Calculated properties

When ZrSn3O8 in P2 is calculated with r2SCAN, the net magnetic moment μ is 0.0 μ_B/atom.

When the YBiAl<sub>2</sub>O<sub>6</sub>(11-20) surface in R3 is calculated with r2SCAN, the surface energy γ is 1.4 J/m2.

We ran Boltzmann equation in PET-MAD, on a structure that the potential relaxed and DFT didn't on LaCuO<sub>2</sub> in P6<sub>3</sub>/mmc (temperature: 300) and found that its Tr(κ<sub>L</sub>)/3 at 300 K (BTE, ML interatomic potential) is 13.78 W m⁻¹ K⁻¹, its maximum directional lattice thermal conductivity κ<sub>lat</sub> at T = 300 K (BTE with MLIP force constants) is 16.11 W m⁻¹ K⁻¹, its lattice contribution to the thermal conductivity at 300 K, minimized over direction (Boltzmann equation, ML interatomic potential) is 12.61 W m⁻¹ K⁻¹, its highest-to-lowest directional ratio of lattice thermal conductivity κ<sub>l</sub> at 300 K obtained by solving the BTE with a machine learning potential (MLP) is 1.28, its orientation-averaged phonon thermal conductivity at 300 K excluding phonon-isotope scattering (BTE with MLIP force constants) is 13.85 W m⁻¹ K⁻¹ and its MLIP-predicted mean relative line width of the phonon modes at 300 K from the Peierls-Boltzmann equation is 2.44 %.

We ran r2SCAN on Mo<sub>4</sub>SiO<sub>8</sub> in F-43m (gap: own, wavelength: 589, thickness: 500) and found that its calculated absorption onset offset E<sub>onset</sub> − E<sub>g</sub> is 0.30 eV, its RI at 589 nm is 4.04 and its double refraction for 589 nm light is 0.000.

When the gamma′-tetrairon nitride(3 1 0) surface is calculated with r2SCAN, the surface energy γ is 2.0 J/m2.

When Ca2V2O7 in C2/m is calculated with r2SCAN, the formation energy per atom is -3.0 eV atom⁻¹. As measured, Ca2V2O7 (P-1) has a formation enthalpy of -3083 kJ/mol (298 K, Kubaschewski's thermochemical tables).

We ran r2SCAN on Al5Si3 in Imma and found that its net magnetic moment μ is 0.0 μ_B/atom.

When In<sub>3</sub>GaSe<sub>3</sub> in Pnnm is calculated with r2SCAN, the shear modulus G is 16 GPa and the Young's modulus is 40 GPa.

We ran r2SCAN+rVV10 with the gap of HSE06, with independent particles on Li3Zr2TiRh3Sn2Ge in Imm2 and found that its largest principal refractive index at 1550 nm is 4.22.

When IrOs<sub>2</sub>O<sub>6</sub> in P4<sub>2</sub>/mnm is calculated with r2SCAN, the formation energy per atom is -1.0 eV atom⁻¹.

When As<sub>2</sub>Te<sub>2</sub>S in R-3m is calculated with HSE06+D3, the formation energy per atom is 0.0 eV atom⁻¹.

When BeThO<sub>3</sub> in Pm-3m is calculated with r2SCANh (remark: without LO-TO splitting), the maximum zone-center phonon frequency (no LO-TO splitting) is 607 cm⁻¹.

We ran HSE06 on BiTaNb<sub>2</sub>S<sub>6</sub> in P6<sub>3</sub>22 and found that its formation energy per atom is -1.1 eV atom⁻¹.

When the SrNiH<sub>3</sub>(10-10) surface in P6<sub>3</sub>/mmc (spin polarization neglected) is calculated with r2SCAN, the surface energy γ is 0.7 J/m2.

When thulium oxyiodide in P4/nmm is calculated with r2SCAN+D4, the V/N is 23 Å³ per atom. As measured, TmOI (P4/nmm) has a volume of 23.08 Å³/atom (diffraction).

When 6H delafossite silver cobalt oxide is calculated with r2SCAN+U, the thermal-conductivity-weighted median phonon mean free path Λ<sub>50</sub> at 300 K (Boltzmann transport, r2SCAN with Hubbard U) is 85.7 nm, the directionally averaged isotopically pure lattice thermal conductivity κ<sub>lat</sub> at 300 K from the Boltzmann transport equation with r²SCAN+U is 80.64 W m⁻¹ K⁻¹ and the four-phonon contribution to the total scattering rate of heat-carrying phonons at 300 K (BTE, r2SCAN+U) is 9.7 %.

We ran r2SCAN+U on NbV<sub>3</sub>O<sub>8</sub> in Cm and found that its formation energy per atom is -2.6 eV atom⁻¹.

We ran r2SCAN+rVV10 on BaTiO(TeO<sub>3</sub>)<sub>2</sub> in Ama2 and found that its formation energy per atom is -2.2 eV atom⁻¹.

We ran AMSET without the carriers' screening of phonons (r2SCAN's bands fitted to HSE06's, with spin-orbit coupling) on Ti<sub>3</sub>Co<sub>2</sub>Cu<sub>2</sub>Sb<sub>4</sub> in P-4m2 (temperature: 300, bands: hse06, carriers: electrons, doping: 19) and found that its μ<sub>e</sub> (AMSET, 300 K) is 112 cm2/V·s, its μ<sub>e</sub> (AMSET, 300 K, second-best axis) is 110 cm2/V·s, its polar optical phonon (POP) fraction of intrinsic electron scattering at 300 K is 91 %, its electron POP scattering rate at 300 K (undoped crystal) is 15.5 per ps, its μ<sub>e</sub> (n = 10¹⁹ cm⁻³, 300 K, AMSET) is 75 cm2/V·s and its electrical conductivity σ calculated with AMSET for 10¹⁹ cm⁻³ electron doping at 300 K is 120 S/cm.

We ran r2SCAN on CsNa<sub>2</sub>Ge<sub>2</sub>Cl<sub>7</sub> in Fmm2 and found that its V/N is 28 Å³ per atom.

When LiPrO<sub>2</sub> in P2<sub>1</sub>/c is calculated with HSE06 (remark: 4f levels left out), the calculated smallest valence-to-conduction band separation at the same k-point is 5.28 eV.

When Mg4BeSi10O25 in Ccc2 is calculated with r2SCAN, the net magnetic moment μ is 0.0 μ_B/atom.

We ran r2SCAN on V<sub>3</sub>B<sub>4</sub> in Immm and found that its net magnetic moment μ is 0.0 μ_B/atom.

We ran r2SCAN on Pd<sub>2</sub>PtS<sub>3</sub> in P4<sub>2</sub>/mmc (temperature: 300) and found that its r2SCAN Boltzmann-transport lattice thermal conductivity κ<sub>l</sub> along the best-conducting direction at 300 K is 41.56 W m⁻¹ K⁻¹, its isotopically pure average lattice thermal conductivity at 300 K (r2SCAN, BTE) is 36.65 W m⁻¹ K⁻¹, its 4ph scattering rate Γ<sub>4ph</sub> normalised by the total rate for heat-carrying modes at 300 K (BTE with r2SCAN force constants) is 8.4 %, its Λ at κ<sub>cum</sub>/κ<sub>L</sub> = 0.5 (r2SCAN phonon BTE, 300 K) is 123.5 nm, its phononic thermal conductivity κ<sub>ph</sub> parallel to the crystallographic a axis at 300 K from the BTE at the r2SCAN level is 41.56 W m⁻¹ K⁻¹ and its lattice thermal conductivity along the b axis at 300 K (BTE, r2SCAN) is 41.56 W m⁻¹ K⁻¹.